Simulation summary

compound & symmetry & system & experimental value & functional & remark & result \\
\hline
NiAs-type TiSb & - & - & formation enthalpy = -140.6 kJ/mol, or -0.7286 eV/atom (combustion calorimetry) & r2SCAN meta-GGA & - & formation energy -0.57 eV per atom \\
rhombohedral YZr$_3$N$_4$ & R$\bar{3}$m & - & - & r2SCAN meta-GGA & - & shear modulus 154 GPa; Young's modulus 381 GPa \\
tetragonal Ta$_3$Pt$_4$ & I4/mmm & (001) slab & - & r2SCAN meta-GGA & - & surface energy 2.30 J/m² \\
cubic Ca$_2$RuH$_6$ & Fm$\bar{3}$m & - & - & r2SCAN meta-GGA & - & theoretical band gap 2.83 eV \\
tetragonal HgPb$_2$Bi$_2$ & I4/mmm & - & - & r2SCAN+rVV10 & - & net magnetic moment 0.00 μB per atom \\
LuNi$_2$ Laves phase & Fd$\bar{3}$m & - & - & r2SCAN meta-GGA & - & formation energy -0.46 eV per atom \\
Li2Sr3Bi3 & Cmcm & - & - & r2SCAN+rVV10 & - & volume 31.0 Å³ per atom \\
monoclinic Nb$_3$SBr$_6$Cl & Cm & - & - & r2SCAN+rVV10 & - & bulk modulus 33 GPa \\
tetragonal Ag$_2$HgGeTe$_4$ & I$\bar{4}$ & - & - & r2SCAN+rVV10 & - & density 6.55 g/cm³; energy above competing phases 7 meV/atom; cohesive energy 2.73 eV/atom \\
Tm2Te4O11 & C2/c & - & - & r2SCANh & - & static dielectric constant 21.8 \\
Bi3ScS6 & R-3 & - & - & AMSET without the carriers' screening of phonons (r2SCAN's bands fitted to HSE06's, with spin-orbit coupling) & - & Seebeck coefficient with 10¹⁹ holes per cm³ at 600 K by AMSET 524 μV/K; rate at which polar phonons scatter holes in the pure crystal at 600 K 360.2 per ps; share of polar phonons in the pure crystal's scattering of holes at 600 K 93 %; conductivity with 10¹⁹ holes per cm³ at 600 K by AMSET 3 S/cm \\
monoclinic Mn$_7$F$_{16}$ & C2/m & temperature: 300 & - & r2SCAN meta-GGA & - & share of the heat-carrying phonons' scattering that is by four-phonon collisions at 300 K by the Boltzmann equation in r2SCAN 12.4 %; free path beyond which half of the heat is carried at 300 K by the Boltzmann equation in r2SCAN 13.8 nm \\
tetragonal Zr$_4$RhGa & I422 & - & - & r2SCAN meta-GGA & - & phonon-limited resistivity at 300 K along the best direction 41.26 μΩ cm \\
BaIn2As2 & P63/mmc & - & - & r2SCAN+rVV10 & - & density 5.75 g/cm³; energy above competing phases 7 meV/atom; cohesive energy 3.53 eV/atom; states at Fermi level 0.00 per eV per atom \\
monoclinic Cd$_2$ZnSe$_3$ & Cc & - & - & r2SCAN+rVV10 & - & lattice thermal conductivity in its best direction at 300 K by the Boltzmann equation in r2SCAN 4.46 W/(m K) \\
monoclinic Fe$_6$Ga$_2$Al & C2/m & - & - & r2SCAN meta-GGA & - & formation energy -0.12 eV per atom \\
hexagonal Y$_5$Pt$_3$ & P6$_3$/mcm & (0001) slab & - & r2SCAN meta-GGA & - & surface energy 0.96 J/m² \\
hexagonal CdS & P6$_2$22 & - & - & Boltzmann transport with scattering in proportion to the density of states (r2SCAN's bands fitted to HSE06's, with spin-orbit coupling) & - & Seebeck coefficient with 10²¹ holes per cm³ at 600 K, with scattering in proportion to the density of states -48 μV/K \\
monoclinic Mn$_5$V$_4$O$_{12}$ & C2/c & - & - & r2SCAN+U & the magnetic order is undecided & largest atomic moment 4.10 μB; magnetisation 0.15 T; lead of parallel spins over the best other order -15 meV per magnetic atom \\
orthorhombic CaY$_2$Ge$_4$O$_{12}$ & Cmme & (021) slab & - & r2SCAN+rVV10 & - & ionization potential 6.44 eV \\
orthorhombic SrZnSe$_2$ & Pmn2$_1$ & - & - & r2SCAN+rVV10 & - & volume 26.4 Å³ per atom \\
α-SrSiO$_3$ & - & - & SrSiO3 (Pm-3m): bulk modulus = 211 GPa (diamond-anvil cell P-V data) & r2SCAN meta-GGA & - & bulk modulus 80 GPa \\
cubic Ti(CO$_3$)$_2$ & Pa$\bar{3}$ & - & - & evGW0 from r2SCAN & - & least direct gap by evGW0 4.99 eV \\
tetragonal Ba$_3$InSe$_4$Cl & I4/mcm & (101) slab & - & r2SCAN meta-GGA & - & surface energy 0.42 J/m² \\
rhombohedral Dy$_2$Fe$_{14}$Al$_3$ & R3m & - & - & r2SCAN meta-GGA & - & volume 14.1 Å³ per atom \\
orthorhombic Zn$_3$Sn$_2$O$_7$ & Cmc2$_1$ & - & - & HSE06 hybrid DFT & - & volume 11.1 Å³ per atom \\
rhombohedral Y$_5$BiP$_4$ & R$\bar{3}$m & - & - & Boltzmann equation in r2SCAN+rVV10 & - & share of the lattice thermal conductivity that is tunnelling between modes at 300 K by the Boltzmann equation in r2SCAN 2.00 %; mean width of the phonons, as a share of their frequency, at 300 K by the Boltzmann equation in r2SCAN 0.65 % \\
orthorhombic SrTiO$_3$ & Amm2 & - & - & DD-r2SCANH with spin-orbit coupling & - & excess of the least direct gap over the band gap by DD-r2SCANH 0.42 eV \\
orthorhombic Ti$_3$NbC$_4$ & Cmmm & - & - & r2SCAN meta-GGA & - & ratio of the second-greatest to the greatest of the three principal plasma energies 0.99; share of sunlight that a flat surface absorbs 51 %; transmittance of daylight through a film 10 nm thick 26 %; plasmonic quality −ε1/ε2 at 633 nm 0.00; reflectance at 633 nm 43 %; contrast of the reflectance between polarisations at 633 nm 1 points \\
tetragonal BaCdGa$_3$ & I$\bar{4}$m2 & (100) slab & - & r2SCAN meta-GGA & - & surface energy 0.75 J/m² \\
Fe4Ti2O9 & Cc & - & - & HSE06, on the structure from r2SCAN+U, of the electrons alone, at long wavelengths & - & birefringence 0.214; refractive index 2.454 \\
orthorhombic Mg$_2$FeO$_4$ & Cmmm & - & - & Boltzmann equation in r2SCAN+U & - & share of the lattice thermal conductivity that is tunnelling between modes at 300 K by the Boltzmann equation in r2SCAN+U 1.14 %; mean width of the phonons, as a share of their frequency, at 300 K by the Boltzmann equation in r2SCAN+U 0.90 % \\